Formula  Symmetry  System  Theory  Volume [Å³ per atom]  measured
terbium platinum carbide TbPtC₂  Amm2  -2% uniaxial strain along [100]  PET-OMat-S (machine-learned potential)  13.7  -
C16H4Cl4N4  P-1  -  HSE06+D3  13.2  volume 12.89 Å³/atom (296 K, diffraction)
chromium tantalum molybdenum carbide Cr₂TaMoC₄  P2/m  -  DFT-PBEsol  9.5  -
ordered Cd₂Ge₀.₅Si₀.₅O₄  P2/m  -  DFT-HSE06  11.2  -
titanium tantalum vanadium carbide Ti₂TaV₃C₄  P-3m1  at 16 GPa  MACE-MPA-0 (machine-learned potential)  10.9  -
SnPb₂TeO₄Br₂  Amm2  -2.4% biaxial strain in the (100) plane  DFT-PBEsol  18.9  -
yttrium copper germanide Y₂CuGe₆  Amm2  -2% uniaxial strain along [010]  PET-OMat-S (machine-learned potential)  19.6  -
Co-Fe-Ni compound Co₄Fe₃Ni  P-4m2  at 6 GPa  MEAM (force field)  11.1  -
ordered Mg₁.₅Cd₀.₅Hf₂Pt₃  Pm  -  PET-OMat-S (machine-learned potential)  19.0  -
Ti-Ir compound TiIr  P4/mmm  -  r²SCAN-L  15.0  volume 15.21 Å³/atom (diffraction)
ordered Sn₀.₆Ge₀.₄  Cm  -  GFN1-xTB (tight binding)  20.1  -
cesium potassium yttrium bromide Cs₂KYBr₆  Fm-3m  +3.6% biaxial strain in the (001) plane  PET-OMAD-S+D3(BJ) (machine-learned potential)  39.9  -
Hf3Co2Ni2Si5  Pmm2  at 4 GPa  DFT-r2SCAN  14.8  -
Pd-Li compound PdLi₆  R-3m  -  DFT-r2SCAN  16.4  -
Pt-Ni compound PtNi₁₅  P-6m2  -  SevenNet-l3i5 (machine-learned potential)  11.2  -
V5Ru3  P4/mmm  +2.25% biaxial strain in the (001) plane  PET-OMat-S (machine-learned potential)  13.8  -